First-principles data

[PBE] zinc-blende iron mononitride (F-43m, cubic), -1.6% uniaxial strain along [110]: V/N = 9.4 Å3/atom; vs measured: unstrained FeN (F-43m): volume 9.99 Å³/atom (diffraction)
[PBE] PrNiIn3Sn (Cmcm, orthorhombic): V/N = 23.4 Å3/atom
[r2SCAN] Na3InF6 (P21/c): V/N = 13.2 Å3/atom
[PET-MAD-S 1.6 (machine-learned potential)] ScGaN2 (P3m1, trigonal): V/N = 12.9 Å3/atom
[PET-OMAD-S (machine-learned potential)] MgReAs2 (R3m, rhombohedral): V/N = 23.3 Å3/atom
[r2SCAN] V2GeSi3 (C2, monoclinic): V/N = 13.0 Å3/atom
[LDA] CaH2 (P42/mnm): V/N = 14.6 Å3/atom; vs measured: CaH2 (Pnma): volume 12.23 Å³/atom (293 K, diffraction)
[PBE+D3(BJ)-ATM] W2SeTe3 (P3m1, trigonal), at 6 GPa: V/N = 21.3 Å3/atom
[PBE+D4] K2NaGaP2 (Ibam), -3% uniaxial strain along [010]: V/N = 25.0 Å3/atom; vs measured: unstrained K2NaGaP2 (Ibam): volume 25.56 Å³/atom (diffraction)
[PBE+SOC] rock-salt NaCl (Fm-3m): V/N = 23.3 Å3/atom; vs measured: volume 22.42 Å³/atom (295 K, diffraction)
[EAM (force field)] alpha-titanium (P6_3/mmc, hexagonal), +2.25% uniaxial strain along [0001]: V/N = 17.8 Å3/atom; vs measured: unstrained Ti (P63/mmc): volume 17.66 Å³/atom (diffraction)
[PBE+U] Li4BiFe3O8 (R-3m): V/N = 10.5 Å3/atom